At the PW91 level, trigonal Ga2CO(11-20) (space group P3m1) (film 9.9 angstroms in thickness) (remark: doubtful: it includes the strain energy of another functional's geometry) shows a surface energy of 1.16 J/m².
At the PBEsol level, CuPt-ordered Ga0.5Al0.5As(11-20) (film 4.0 angstroms in thickness) shows an electron affinity of 3.79 eV.
According to PBEsol, the (100) surface of Cu3In2AlO6 (space group C2/m) (5.1 Å film) has a computed smallest direct gap of 1.147 eV.
At the PBEsol level, a Cl atom occupying a B lattice site in hexagonal MgBC (space group P-6m2) (8.33% Cl doping) shows a density of states within about 0.4 eV of the Fermi level of 0.150 states/eV per atom.
Experiment gives Pd (fcc, Fm-3m) a mean surface energy of 2.1 J/m². At the MACE-MPA-0 (machine-learned potential) level, fcc palladium(1 1 1) (film 8.9 angstroms in thickness) shows a surface energy of 1.35 J/m².
At the PET-OMat-S (machine-learned potential) level, a Sc atom occupying a Sn lattice site in cubic Ba2SnTiO6 (barium tin titanium oxide) (space group Fm-3m) (substitution level 1/4) shows a substitution energy of -3.64 eV.
According to rev-vdW-DF2, tetragonal In4SnPb3 intermetallic (space group I-42m) has a density of states within about 0.4 eV of the Fermi level of 0.535 states/eV per atom.
Measurements on bulk SnSe (orthorhombic (GeS-type, Pnma)) find a smallest direct gap of 1.07 eV (single crystal, 20 K, photoreflectance). At the LDA (VWN) level, a sheet of alpha-SnSe (space group Pnma) (3 layers) shows a computed smallest direct gap of 0.829 eV.